Computed values

strontium platinum oxide (Sr2PtO4) (space group Cmmm, orthorhombic) | B1WC | theoretical smallest direct gap 2.683 eV
magnesium cadmium zinc telluride (Mg2CdZn3Te6) (space group P3m1, trigonal), +0.8% equibiaxial strain in (0001) | HSE06 | theoretical smallest direct gap 2.049 eV
KNa2Au3SbAs (space group R3m, rhombohedral) | HSE06 | theoretical smallest direct gap 0.890 eV
strontium lithium nitride (SrLiN) (space group I4mm, tetragonal) | r2SCAN | theoretical smallest direct gap 1.750 eV
chalcopyrite-type CuPN2, uniaxially strained by -3.6% along [001] | HSE06 | theoretical smallest direct gap 3.661 eV
indium gallium aluminum antimonide (InGaAlSb3) (space group Imm2, orthorhombic) | DD-r2SCANH | theoretical smallest direct gap 0.891 eV
Zn3S2Se (space group P-4m2, tetragonal) | r2SCAN | theoretical smallest direct gap 2.269 eV
InGaSSe (space group R3m, rhombohedral), -3% equibiaxial strain in (0001) | HSE06+D3(BJ) | theoretical smallest direct gap 2.048 eV
sodium potassium hydride (Na4KH5) (space group R-3m, rhombohedral) | r2SCAN+SOC | theoretical smallest direct gap 4.098 eV
gallium aluminum nitride (Ga7AlN8) (space group R3m, rhombohedral) | HSE06 | theoretical smallest direct gap 3.186 eV
AuNO3 (space group R-3c, rhombohedral) | HSE12s | theoretical smallest direct gap 1.860 eV
Na6OSe2 (space group P-3m1, trigonal) | SCAN+rVV10 (remark: doubtful: the cell isn't fully relaxed) | theoretical smallest direct gap 2.087 eV
Cd2HgSe3 (space group Cc) | HSE06 | theoretical smallest direct gap 0.934 eV
zirconium platinum tin silicide (Zr2Pt2SnSi) (space group R3m, rhombohedral) | HSEsol | theoretical smallest direct gap 1.832 eV
Si2I (space group R-3m) | DD-r2SCANH | theoretical smallest direct gap 1.725 eV
ilmenite-type sodium niobium oxide, +1% equibiaxial strain in (0001) | PBE0 | theoretical smallest direct gap 6.363 eV; vs measured: unstrained NaNbO3 (Pbcm): smallest direct gap = 4.45 eV (295 K, spectroscopic ellipsometry)
lanthanum indate (space group Imma, orthorhombic) | vdW-DF-cx | theoretical smallest direct gap 2.728 eV
4H-tin(IV) sulfide, uniaxially strained by -3.6% along [11-20] | rev-vdW-DF2 | theoretical smallest direct gap 1.308 eV; vs measured: unstrained SnS2 (P-3m1): smallest direct gap = 2.88 eV (optical measurement)
scandium triiodide (space group R-3, rhombohedral), +3% equibiaxial strain in (0001) | r2SCAN+D3(BJ) | theoretical smallest direct gap 2.518 eV
Ba3Sc2Cu2O5Se2 (space group I4/mmm, tetragonal), in the unit cell of Ba3Sc2Cu2O5S2 | r2SCAN | theoretical smallest direct gap 1.929 eV; vs measured: unstrained Ba3Sc2Cu2O5Se2 (I4/mmm): band gap = 3.09 eV (powder, diffuse reflectance)
barium calcium sulfide (Ba3CaS4) (space group P4/mmm, tetragonal), in the unit cell of Ba3CaSe4 | PBEsol | theoretical smallest direct gap 2.151 eV
lead zinc telluride (PbZn2Te3) (space group Imm2, orthorhombic) | r2SCAN | theoretical smallest direct gap 1.926 eV
CdGePSb (space group I2_12_12_1, orthorhombic) | LC-ωPBE | theoretical smallest direct gap 4.696 eV
ZnCd4SSe4 (space group Imm2, orthorhombic), +4.5% shear, axes [100] and [010] | vdW-DF3-opt1 | theoretical smallest direct gap 0.403 eV